Computed values

Q: What does GW (G₀W₀@PBE) give for ZnCdBeTe₃ (P3m1, trigonal)?
A: The theoretical band gap is 2.12 eV.

Task: estimate the WC result for AlB2-type zirconium diboride (P6/mmm, hexagonal) (P = 7.5 GPa).
Answer: theoretical band gap 0.00 eV

Q: What does HSEsol give for GaSc₂N₃ (Immm, orthorhombic)?
A: The theoretical band gap is 1.91 eV.

Q: What does r²SCANh give for zinc-blende aluminum arsenide?
A: The theoretical band gap is 2.28 eV.
Measurements on AlAs (F-43m) find a band gap of 2.13 eV (zincblende, 300 K).

Task: estimate the GW (G₀W₀@PBE) result for wurtzite CdS (P63mc).
Answer: theoretical band gap 2.05 eV
In experiments on it, the band gap is 2.42 eV (bulk).

Q: What does LAK give for Al₄PSb₃ (R3m, rhombohedral)?
A: The theoretical band gap is 0.88 eV.

Task: estimate the HSE06@PBE result for PtZrGe (F4̄3m, cubic) (P = 3 GPa).
Answer: theoretical band gap 1.48 eV

Task: estimate the HSE06@PBE result for wurtzite GaN (P63mc) (-2% biaxial strain in the (0001) plane).
Answer: theoretical band gap 3.30 eV
Experiment gives unstrained GaN (P63mc) a band gap of 3.34 eV.

Task: estimate the HSE result for antifluorite rubidium telluride (-3% uniaxial strain parallel to [001]).
Answer: theoretical band gap 2.58 eV
In the lab, unstrained Rb2Te (phase not stated) shows a band gap of 3.3 eV.

Q: What does HSE06@PBE give for AlBaGeH (P3m1, trigonal) (biaxially strained by +2% in the (0001) plane)?
A: The theoretical band gap is 1.05 eV.

Task: estimate the r²SCAN result for CaCN2 (R-3m).
Answer: theoretical band gap 3.99 eV

Q: What does GW (G₀W₀@PBEsol) give for PbTiO3 (P4mm) (+2.25% biaxial strain in the (001) plane, other dimensions held)?
A: The theoretical band gap is 3.55 eV.

Task: estimate the HSEsol result for LiBSiO4 (I-4).
Answer: theoretical band gap 8.38 eV

Task: estimate the SCAN result for cubic triniobium tin (biaxially strained by +1.5% in the (001) plane).
Answer: theoretical band gap 0.00 eV
In experiments on unstrained Nb3Sn (A15, Pm-3n), the band gap is 0 eV (a metal, no gap).

Q: What does GGA-PBE give for sodium telluride (Fm3̄m, cubic)?
A: The theoretical band gap is 1.99 eV.

Q: What does AM05 give for AlB2-type HfB2 (P6/mmm) (at 10 GPa)?
A: The theoretical band gap is 0.00 eV.
In the lab, HfB2 (P6/mmm) at ambient pressure shows a band gap of 0 eV (a metal, no gap).

Q: What does PBE0@PBE give for PbSb2O6-type CaSb2O6 (P-31m)?
A: The theoretical band gap is 5.40 eV.
As measured, it has a band gap of 3.6 eV (layered structure).

Q: What does HSE give for CuLaS₂ (R3̄m, rhombohedral)?
A: The theoretical band gap is 3.36 eV.

Q: What does PBEsol+D3 give for AlGaN₂ (P3m1, trigonal) (biaxially strained by -1% in the (112̄0) plane)?
A: The theoretical band gap is 3.00 eV.

Q: What does GW (G₀W₀@PBEsol) give for KLaTe2 (R-3m)?
A: The theoretical band gap is 2.47 eV.

Q: What does GGA-PBEsol give for fluorite-type lutetium dihydride (Fm3̄m, cubic) (biaxially strained by +1.5% in the (001) plane)?
A: The theoretical band gap is 0.00 eV.
Measurements on unstrained LuH2 (cubic fluorite, Fm-3m) find a band gap of 0 eV (metallic, no gap).

Task: estimate the HSE06@PBE result for wurtzite ZnO (P63mc) (-2.4% biaxial strain in the (0001) plane).
Answer: theoretical band gap 2.56 eV
Experiment gives unstrained ZnO (P63mc) a band gap of 3.4 eV (0 K).

Q: What does GGA-PBEsol give for 3R-CuLaO₂ (P = 4 GPa)?
A: The theoretical band gap is 2.40 eV.

Q: What does B3LYP give for barium fluorosilicate (R3̄m, rhombohedral)?
A: The theoretical band gap is 10.31 eV.

Task: estimate the HSE result for hafnium nickel tin half-Heusler (biaxially strained by +3.6% in the (001) plane).
Answer: theoretical band gap 0.20 eV
Experiment gives HfNiSn (half-Heusler, F-43m) a band gap of 0.22 eV (approximate, undoped).

Task: estimate the HSE06@PBE result for GaAl2Sb2As (I-4m2).
Answer: theoretical band gap 1.08 eV

Q: What does GW (G₀W₀@PBE) give for InScN₂ (P3m1, trigonal)?
A: The theoretical band gap is 1.87 eV.

Q: What does HSE06@PBE give for lithia (Fm3̄m, cubic) (biaxially strained by +1.2% in the (111) plane)?
A: The theoretical band gap is 6.60 eV.
As measured, unstrained Li2O (Fm-3m) has a band gap of 8.0 eV.

Q: What does PW91 give for wurtzite ZnS (P63mc) (+1% uniaxial strain along [0001])?
A: The theoretical band gap is 2.13 eV.
As measured, unstrained ZnS (2H, P63mc) has a band gap of 3.91 eV (2 K, gap at Gamma).

Q: What does revTPSS give for heazlewoodite-type trinickel diselenide?
A: The theoretical band gap is 0.00 eV.

Q: What does WC give for C15 Mo₂Zr (Fd3̄m, cubic)?
A: The theoretical band gap is 0.00 eV.
In experiments on it, the band gap is 0 eV (Laves, a metal, no gap).

Task: estimate the GGA-PBE result for rutile stannic oxide (biaxially strained by +2.25% in the (001) plane).
Answer: theoretical band gap 0.48 eV
When unstrained SnO2 (tetragonal, P42/mnm) is measured, the band gap is 3.6 eV.